First-principles data

According to MACE-MPA-0 (machine-learned potential), MgSn2Br6 (P-31m) has a K0 of 28 GPa. According to SevenNet-l3i5 (machine-learned potential), Zr2PtZn (P4mm, tetragonal) has a K0 of 132 GPa. According to PET-OMat-S (machine-learned potential), Nb2W3Mo2 (C2/m, monoclinic) has a K0 of 246 GPa. At the DFT-PBEsol level, Mg3CdO4 (P3m1) shows a K0 of 114 GPa. At the DFT-PBE level, Si2GeC (P-4m2, tetragonal) shows a K0 of 113 GPa. At the PET-OMAD-S (machine-learned potential) level, B1 TiC shows a K0 of 277 GPa. When it is measured, the bulk modulus is 240 GPa. According to DFT-PBEsol, Si6Sn3Ge2C (P3, trigonal) has a K0 of 80 GPa. According to SevenNet-0 (machine-learned potential), SnGe2SiO8 (C2, monoclinic) has a K0 of 16 GPa.